Computed values

With r²SCAN+rVV10, we obtain for rhombohedral Hf6CCl12 [#148] a net magnetic moment μ of 0.00 μB/atom.

With VASP (PBEsol with hybrid band edges), we obtain for AlAs with 20% GaAs, doped with 10^19 cm⁻³ Cd and 10^18.7 cm⁻³ Te, grown at 900 °C with anion share 0.85 a log₁₀ of the free-hole density nh in cm⁻³ of 17.77, a decimal logarithm of the solubility in atoms per cubic centimetre of 19.08 and a μ − μ_sat of -0.0487 eV.

Calculations on tetragonal AcPdAlSi2 [#107] with DFT (r2SCAN) yield a mass density of 6.89 g/cm3, a cohesive energy of 4.78 eV atom⁻¹ and a total density of states (TDOS) at EF of 0.366 per eV per atom.

Calculations on Si: the Si(001) surface with 1 C, 2 F and 1 H added, and 1 Si removed, structure 02d712 with DFT (r2SCAN) yield an energy relative to the initial configuration of -7.81 eV.

Calculations on cubic Cd3PCl3 [#221] with r²SCAN+rVV10 yield a mass density of 4.94 g/cm3, an energy above the convex hull of competing phases of 58 meV per atom and a cohesive energy of 2.56 eV atom⁻¹. In the lab, Cd3PCl3 (trigonal, P-3) shows a density of 4.4 g/cm³ (powder, measured density).

With r²SCAN+rVV10, we obtain for the (001) surface of TaReO6 [C2/m] a surface formation energy of 0.89 J/m2.

Calculations on a (110)-oriented surface of cubic Y2NiCu [#225] (spin polarization neglected) with DFT (r2SCAN) yield an E_vac − EF of 3.17 eV.

With the study of doping limits (r²SCAN+rVV10, against HSE06's band edges), we obtain for olivine-type Mg2SnSe4 a p-type doping limit above the VBM of 0.57 eV and a depth of the n-type pinning level below the bottom of the conduction band of 0.34 eV.

With r²SCAN+rVV10, we obtain for V2ReTc [Fm-3m] a mass density of 11.78 g/cm3, an energy above the convex hull of competing phases of 3 meV per atom, a cohesive energy of 6.57 eV atom⁻¹ and a total density of states (TDOS) at EF of 0.40 per eV per atom.

With r²SCAN+U, we obtain for triclinic iron(III) arsenate [#2] an E_f of -1.54 eV atom⁻¹. Experiment gives FeAsO4 (P21/c) a formation enthalpy of -899 kJ/mol (298.15 K, calorimetry).

With our DFT code (r²SCAN, Freysoldt), we obtain for threefold-coordinated oxygen vacancy adjacent to Mg in polar HfO2 at Δμ(O) = −2 eV (remark: Fermi level 2 eV below the conduction edge) a defect formation energy of 2.01 eV.

Calculations on a (110)-oriented surface of tetragonal Zr2Cu [#139] with RPBE yield an Ea(NH3(g) dissociative adsorption, RPBE) of 0.00 eV, a RPBE activation energy for NH3* dissociation of 0.43 eV, a transition-state energy ETS for dissociative adsorption of NH3 with the RPBE functional of -0.34 eV, a non-dissociative NH3 adsorption energy with the RPBE functional of -0.77 eV and a DFT-RPBE energy of side-by-side NH3 dissociation products of -2.43 eV.

With optB86b-vdW, we obtain for 2H-niobium(IV) selenide an interlayer slip barrier per unit area of 3.46 meV/Å² and an interlayer slip barrier (harder-to-shear interface if there are two) of 3.46 meV/Å².

With BEEF-vdW, on RPBE's structures, we obtain for a (111)-oriented surface of cubic Laves phase lanthanum dialuminide [#227] a C adsorption energy (BEEF-vdW) of 2.05 eV.

Calculations on AlN: AlN with 1 Ge added, and 1 Al and 2 N removed, in charge state −1, structure f33d0c with our DFT code (PBEsol) yield an energy relative to the initial configuration of 1.88 eV.

Calculations on trigonal disodium hexachloropalladate [#162] with hybrid DFT (HSE06) yield a calculated band gap of 2.89 eV.

With PBEsol interface line-up with HSE06 oxide band edges, we obtain for HfN/HfO2/SiO2 (t_HfO2 = 2.2 nm, t_SiO2 = 0.7 nm, 1 C + 2 N in the O plane) an effective work function of the gate electrode (Φm,eff) of 4.18 eV.

Calculations on interstitial H in CaCu5-type SrCu5 with DFT (r2SCAN) yield an E_bind (single H interstitial) of 0.09 eV, a relaxation volume Ω_rel of an interstitial hydrogen atom of 2.7 Å³ and a change in the cell's net magnetic moment due to a single hydrogen interstitial of 0.00 μ_B.

Calculations on HF with trifluoroacetic acid, 230 °C, 1000 Pa with B3LYP-D3(BJ) (remark: the pressure is the additive's, beside 1,000 Pa of HF) yield an ETS with helper on nitride of -0.45 eV and a transition state energy on oxide with the additive of 0.26 eV.

With VASP (RPBE), we obtain for the Pt overlayer on Ir(111) at a temperature of 170 °C and a pressure of 10000 Pa a lowest swap energy with the first subsurface layer of 0.46 eV, an activation energy of the reaction between O and H atoms of 1.02 eV, an Ea(OH + H) of 0.60 eV and a base-10 logarithm of the cleaning time in seconds of -1.18.

Calculations on monoclinic Ni2ZnGe [#4] with DFT (r2SCAN) yield an E_f of -0.24 eV atom⁻¹.

With DFT (r2SCAN), we obtain for tetragonal LaFeSi [#129] a mass density of 5.97 g/cm3, an energy above the convex hull of competing phases of 62 meV per atom, a cohesive energy of 4.90 eV atom⁻¹ and a total density of states (TDOS) at EF of 0.74 per eV per atom.

Calculations on monoclinic TlBiBrCl5 [#12] with vdW-DF3-opt2 yield a mass density of 4.77 g/cm3 and an energy above the convex hull of competing phases of 77 meV per atom.

With our DFT code (PBEsol), we obtain for TiN: the TiN(001) surface with 1 C, 1 O and 2 H added, and 1 Ti removed, structure e1f9be an energy relative to the initial configuration of -0.56 eV.